Task: estimate the a fit to the RPA's screening (on r2SCAN's bands) result for 4H-SiC.
Answer: screening wave vector 1.43 Å⁻¹

Q: What does the study of a defect (r2SCAN, against HSE06's band edges) give for a $\mathrm{Mn_{Al}}$ center in YAl$_{3}$N$_{4}$ in Cm, no. 8?
A: The defect formation energy for a midgap Fermi level, minimized over the allowed atomic chemical potentials is 0.43 eV.

Task: estimate the r2SCAN+rVV10 result for SrAg$_{6}$Si$_{2}$ in P4/mmm, no. 123.
Answer: ΔH$_{f}$ -0.15 eV/atom

Q: What does r2SCAN+rVV10 give for CuC$_{6}$O$_{2}$NH$_{4}$ in Fdd2, no. 43?
A: The ΔH$_{f}$ is -0.24 eV/atom.

Q: What does DFT (r2SCAN) give for a (201)-oriented Th$_{2}$ScGa$_{2}$ surface in P4/mbm, no. 127?
A: The WF is 3.56 eV.

Q: What does DFT (r2SCAN) give for SrFeIrO$_{6}$ in P312, no. 149?
A: The B$_{0}$ is 108 GPa.

Q: What does r2SCAN+rVV10 give for Ni$_{3}$Bi$_{2}$S$_{2}$ in I2$_{1}$3, no. 199?
A: The ΔH$_{f}$ is -0.34 eV/atom.

Task: estimate the DFT (r2SCAN) result for a neutral N vacancy in NaSr5Ge5N2 in Pmmn.
Answer: vacancy-induced change in total magnetic moment 0.00 Bohr magnetons

Task: estimate the derived from a search for surface states (r2SCAN) result for Y$_{3}$GaO$_{6}$ in Cmc2$_{1}$, no. 36.
Answer: surface band gap as a percentage of the bulk gap at the semi-local level 91 %

When CuTaS3 (Pnma) is measured, the optical gap is 1.0 eV (roughly, at an unstated temperature, by diffuse reflectance, on a powder).
Task: estimate the hybrid DFT (HSE06) result for CuTaS3 in Pnma.
Answer: calculated bandgap 1.12 eV

Q: What does DFT (r2SCAN) give for Bi$_{2}$MoO$_{6}$ in Cmce, no. 64?
A: The ΔH$_{f}$ is -1.69 eV/atom.

Q: What does hybrid DFT (HSE06) give for BaSn$_{2}$O$_{5}$ in Pnma, no. 62?
A: The ΔH$_{f}$ is -1.98 eV/atom.